Formula  Symmetry  System  Theory  Calculated energy band gap [eV]  experimental value
RbLi2SeCl  I4mm  -  vdW-DF2  2.6  -
Al$_7$P$_6$As  No. 160  -  HSE06  2.0  -
TiWN$_2$  No. 59  -  HSE06  0.0  -
SrCo$_2$Al$_3$  No. 191  -  HSE06  0.0  -
SrAg$_5$  No. 216  at a pressure of 1.5 GPa  PBEsol  0.0  -
Hf$_3$Se$_4$Te$_2$  No. 12  -4.5% biaxial strain in (100), no Poisson relaxation  r2SCAN+rVV10  0.0  -
SnBr$_2$  No. 12  -  vdW-DF-cx  1.6  SnBr2 (Pnma): band gap = 3.4 eV (powder, 300 K, diffuse reflectance)
LiZn2GaO4  I-42m  -  PBEsol  1.8  -
BaPdZnAl  No. 160  -  WC  0.0  -
CaMg$_2$S$_3$  No. 71  -  HSE06  4.1  -
SrCa$_4$CdTe$_6$  No. 12  -  HSE06  2.2  -
Fr2Ga2Bi2O  C2/m  -  r2SCANh  0.7  -